Experiment gives PdSe (P42/mbc) a volume of 19.50 Å³/atom (153 K, diffraction). At the SevenNet-l3i5 (machine-learned potential) level, PdSe (palladium monoselenide) in P6_3/mmc, #194 shows an atomic volume of 19.0 A^3/atom.
At the MACE-MPA-0 (machine-learned potential) level, Mg6SeTe5 in P3m1, #156 shows a lowest optical phonon frequency at Γ (imaginary shown as negative) of 22.10 cm-1.
At the DFT (PBE) level, Cu4In3Sn intermetallic in Pmm2, #25 (uniaxially strained by +2% along [100], zero transverse strain) shows an electronic density of states near the Fermi level (within about 0.2 eV) of 0.347 states/eV per atom, a strain energy per atom of 1.692 meV atom⁻¹ and a uniaxial stress (+ tensile, − compressive) of 1.513 GPa.
According to hybrid DFT (HSE06), MgMnS2 (magnesium manganese sulfide) in C2/m, #12 has a magnetic moment of 0.00 μB/atom.
At the DFT (PBEsol) level, Ag2PbTe3 (silver lead telluride) in Cc, #9 shows an electronic density of states near the Fermi level (within about 0.4 eV) of 0.489 states/eV per atom.
According to PBE+U, OsNi2GaO6 in P21/c has a magnetic moment of 0.00 μB/atom.
At the PET-MAD-S 1.6+D3(BJ) (machine-learned potential) level, AsSbSe2Te in P2/m, #10 shows an E_f of -0.10 eV/atom.
At the DFT (PBE) level, ZrHfGe2Se8 in C222, #21 (remark: doubtful: it includes the strain energy of another functional's geometry) shows an E_f of -0.52 eV/atom.
At the SevenNet-0 (machine-learned potential) level, Hf3SnO8 (hafnium tin oxide) in Pmm2, #25 shows an atomic volume of 11.5 A^3/atom.
According to DFT (PBEsol), GaAl4P4As in R3m (at 4 GPa) has an electron band mass of 0.31 m_0.
According to DFT (PBEsol), CuAuRe2O8 (copper gold rhenium oxide) in I-4, #82 has an electron band mass of 0.98 m_0.
Experiment gives ZrSiO4 (zircon, I41/amd) a density of 4.68 g/cm³ (298 K, approximate). At the DFT (PBE) level, ZrSiO4 (zirconium(IV) silicate) in R-3m, #166 shows a mass density of 2.216 g/cm^3, a mean nearest-neighbour distance of 1.756 Å, a lattice parameter a of 5.547 Å, a length of lattice vector c of 30.93 Å and a ⟨dNN⟩ (Zr site, 4-fold coordination) of 1.933 Å.
According to DFT (LDA), GaAlN2 (gallium aluminum nitride) in P3m1, #156 (uniaxially strained by -2.25% along [11-20], zero transverse strain) has a computed bandgap of 3.09 eV.
According to DFT (r2SCAN), SrCaS2 (strontium calcium sulfide) in P4/mmm, #123 has a lattice parameter a of 4.161 Å, a length of lattice vector c of 5.882 Å, a mass density of 3.127 g/cm^3 and a mean nearest-neighbour distance of 2.941 Å.
At the DFT (PBEsol) level, Hf2GeSiTe2 in P-4m2, #115 ((001) in-plane biaxial strain of +2%) (remark: doubtful) shows an electronic density of states near the Fermi level (within about 0.2 eV) of 0.236 states/eV per atom, a strain energy per atom of 2.602 meV atom⁻¹ and an average in-plane normal stress (+ tensile, − compressive) of -0.422 GPa.
According to DFT (PBE), VW in R-3m has an E_f of 0.30 eV/atom.
According to MACE-MPA-0 (machine-learned potential), NaLaHf2O6 (sodium lanthanum hafnium oxide) in I-42m, #121 has an E_f of -3.43 eV/atom.
In experiments on Fe2B (I4/mcm), the volume is 9.24 Å³/atom (diffraction). According to DFT (LDA), Fe2B in I4/mcm has an atomic volume of 8.2 A^3/atom.
At the r²SCAN+D3(BJ) level, CsKF2 (cesium potassium fluoride) in P4/mmm, #123 shows an electron band mass of 0.49 m_0.
According to MACE-MPA-0 (machine-learned potential), KPdIn intermetallic in F-43m, #216 (P = 1.5 GPa) has an atomic volume of 27.7 A^3/atom.
According to WC, PdNi2 intermetallic in Immm, #71 has an electronic density of states near the Fermi level (within about 0.2 eV) of 1.708 states/eV per atom, a Fermi velocity averaged over the Fermi surface of 2.320 10⁵ m/s, a spin polarization near EF of -82.61 % and a largest local magnetic moment (spin contribution) of 0.771 μB.
At the r²SCAN+rVV10 level, Ga2AlAs3 (gallium aluminum arsenide) in P3m1, #156 ((0001) in-plane biaxial strain of +1.5%) shows an atomic volume of 23.1 A^3/atom.
At the PW91 level, YPb3 in Pm-3m (remark: doubtful) shows a Fermi velocity averaged over the Fermi surface of 6.228 10⁵ m/s.
At the DFT (PBEsol) level, CsO (caesium peroxide) in Immm, #71 (uniaxially strained by +3% along [001], zero transverse strain) shows a hole effective mass mh* harmonically averaged over directions of 1.575 m_0, a strain energy per atom of 3.000 meV atom⁻¹ and a uniaxial stress (+ tensile, − compressive) of 1.366 GPa.